First-principles data

| Crystal | Symmetry | System | lab value | Functional | Volume [Å³/atom] |
|---|---|---|---|---|---|
| trigonal CoNb2 | P-3m1, no. 164 | -3% biaxial strain in the (0001) plane | - | DFT (PBEsol) | 14.6 |
| cubic InNbF3 | Pm-3m, no. 221 | - | - | PET-MAD-S 1.6 (machine-learned potential) | 16.4 |
| tetragonal Ta5V3 | P4/mmm, no. 123 | - | - | DFT (PBEsol) | 15.9 |
| monoclinic Ru2La3Ge3 | C2/m, no. 12 | +2% biaxial strain in the (010) plane | - | hybrid DFT (HSE06) | 24.5 |
| C16H6N4O4 | P21 | at 1.5 GPa | C16H6N4O4 (P21) at ambient pressure: volume = 10.83 Å³/atom (100 K, diffraction) | r²SCAN+D3(BJ) | 9.7 |
| Ti7Ni6 | R-3m | - | - | r²SCAN+rVV10 | 13.3 |
| tetragonal Au6TaMg | P4/mmm, no. 123 | +1.2% biaxial strain in the (100) plane | - | DFT (r2SCAN) | 17.6 |
| hexagonal MoHfN2 | P-6m2, no. 187 | - | - | DFT (PBEsol) | 10.8 |
| cubic Hf4Se | Pm-3m, no. 221 | - | - | MACE-MPA-0 (machine-learned potential) | 23.4 |
| orthorhombic ZnPdRuMg2 | Imm2, no. 44 | - | - | DFT (PBEsol) | 16.6 |
| cubic Ni3Se4 | Fd-3m, no. 227 | - | Ni3Se4 (C2/m): volume = 16.79 Å³/atom (diffraction) | HSE12s | 17.1 |
| monoclinic Hg2Cs2Te3 | C2/m, no. 12 | - | - | DFT (PBEsol) | 41.2 |
| Hf2Mn3Ru | R-3m | - | - | PET-OMat-S (machine-learned potential) | 14.9 |
| trigonal Al2Au2CaSr | P-3m1, no. 164 | - | - | PET-OMat-S (machine-learned potential) | 24.4 |
| tetragonal AuRh6Cr | P4/mmm, no. 123 | - | - | DFT (r2SCAN) | 14.0 |
| cubic AlNiMoTa | F-43m, no. 216 | -0.75% uniaxial strain along [001] | - | vdW-DF-C09 | 14.5 |
| tetragonal CdPt2Mn | P4/mmm, no. 123 | - | - | DFT (PBEsol) | 15.3 |
| cubic RuVLiSi | F-43m, no. 216 | - | - | PET-OMat-S (machine-learned potential) | 12.5 |
| BiVCl6 | R-3 | -2% uniaxial strain along [0001] | - | BEEF-vdW | 26.4 |
| Bi2SbTe3 | P-3m1 | -4.5% uniaxial strain along [0001] | - | rev-vdW-DF2 | 33.4 |
| Nb3TeI7 | P3m1 | +1.6% uniaxial strain along [11-20] | - | r²SCAN+D3(BJ) | 32.4 |
| tetragonal Ni12Fe3Mn | P4/mmm, no. 123 | -0.5% uniaxial strain along [110] | - | CHGNet 0.3.0 (machine-learned potential) | 11.0 |
| orthorhombic Ni2Pt3CoSi3 | Imm2, no. 44 | +0.5% uniaxial strain along [001] | - | DFT (r2SCAN) | 13.4 |
| monoclinic MnBiO3 | C2/c, no. 15 | no spin | - | DFT (r2SCAN) | 11.2 |